Simulation summary

antifluorite magnesium stannide, r²SCAN-relaxed geometry by r²SCAN with spin-orbit coupling (remark: by independent particles and with the shift to HSE06's gap) → high-frequency dielectric constant ε∞ 15.5; vs measured: electronic permittivity 15.5
Ti5Ge3 in #193 by HSE06 hybrid DFT → total magnetic moment per atom 0.00 Bohr magnetons per atom
NaCl-type lithium bromide by r2SCAN meta-GGA → calculated lowest direct bandgap 5.86 eV; vs measured: band gap 7.6 eV (rock salt, mostly low-temperature values)
mohite (dicopper tin trisulfide) by BEEF-vdW → ΔEf -0.34 eV atom⁻¹; vs measured: formation enthalpy -263.8 kJ/mol (powder, measured enthalpy of 2CuS + SnS reaction)
YbNaS2 in #166 by PBE+D3 (remark: in its own antiferromagnetic order) → total magnetic moment per atom 0.00 Bohr magnetons per atom; vs measured: saturation moment per atom 0.4 μB (in a saturating field, in the basal plane, high-field magnetization)
α-tin selenide by OFR2 → calculated lowest direct bandgap 0.89 eV; vs measured: smallest direct gap 1.3 eV (bulk)
GdPdBi in F-43m by DFT (PBE) → average volume per atom 26.0 Å^3/atom
fcc rhodium by revPBE+D3 → average volume per atom 13.5 Å^3/atom; vs measured: volume 13.75 Å³/atom (diffraction)